Computed values

Compound	Symmetry	Case	Theory	Remark	Highest Γ-point phonon frequency [cm⁻¹]	measured
corundum-type indium sulfide	-	-	WC	without LO-TO splitting	338	In2S3 (beta, I41/amd): highest zone-centre phonon = 368 cm⁻¹ (300 K, Raman)
tetragonal Ca3W2P6	I4/mmm	-	PET-OMat-S (machine-learned potential)	without LO-TO splitting	468	-
Sc3AgGa2	P4/mmm	-	PET-OMat-S (machine-learned potential)	doubtful: it relaxed to a cell whose proportions differ from the given one's by over 8%; without LO-TO splitting	206	-
monoclinic Ge4SSe2Te	C2/m	-	r²SCAN	without LO-TO splitting	181	-
monoclinic SrTiP2O8	C2/m	-	PBEsol	without LO-TO splitting	1171	-
rhombohedral LaPtPdIn	R3m	-	PBEsol	without LO-TO splitting	178	-
orthorhombic ordered BaS0.25Se0.75	Cmmm	(100)-plane biaxial strain: -1.2%	PBEsol	without LO-TO splitting	177	-
cubic Cs2RbAlCl6	Fm-3m	-	PBEsol	without LO-TO splitting	348	-
tetragonal K2ZnCl4 (potassium tetrachlorozincate)	I4/mmm	at the lattice parameters of Rb2ZnCl4	PET-OMat-S (machine-learned potential)	without LO-TO splitting	195	-
trigonal Ti2PtSSe5	P3m1	at 4 gigapascals	r2SCAN+rVV10	without LO-TO splitting	342	-
Ga4AsP3	I-42m	-	SevenNet-0 (machine-learned potential)	without LO-TO splitting	322	-
tetragonal CuHg2BSe4	I-4	-	r²SCAN	without LO-TO splitting	536	-
hexagonal Mg3Rh2PtIn3	P-62m	-	HSE06	without LO-TO splitting	313	-
tetragonal Ga4P2BiSb	P-4m2	-	r²SCAN	without LO-TO splitting	338	-
rhombohedral ordered CaS0.5Te0.5	R3m	-	PBEsol	without LO-TO splitting	269	-
tetragonal SrNbNO2	P4mm	+4.5% shear deformation between [100] and [001]	PBEsol	without LO-TO splitting	784	-
tetragonal NiCuIn4	P4/mmm	-	SevenNet-0 (machine-learned potential)	without LO-TO splitting	172	-
rhombohedral HgZn3Se2Te2	R3m	-1% [1-100] uniaxial strain	MACE-MPA-0 (machine-learned potential)	without LO-TO splitting	203	-
orthorhombic PNO2F6	Cmmm	at 1.5 gigapascals	PBEsol+D3	doubtful: it relaxed to a cell whose proportions differ from the given one's by over 8%; without LO-TO splitting	2370	-
hexagonal Ni2B (dinickel boride)	P-62m	-	PBEsol	without LO-TO splitting	569	-
L10 VPt	-	-	PBEsol	without LO-TO splitting	232	-
wurtzite gallium phosphide	-	(11-20)-plane biaxial strain: -1.5%	PBEsol	without LO-TO splitting	382	unstrained GaP (zinc blende, F-43m): highest zone-centre phonon = 367 cm⁻¹ (Raman spectroscopy)
tetragonal TiCoPtGa	I-4m2	-	BLYP	without LO-TO splitting	245	-
rhombohedral Sc4S	R-3m	-	r²SCAN	without LO-TO splitting	341	-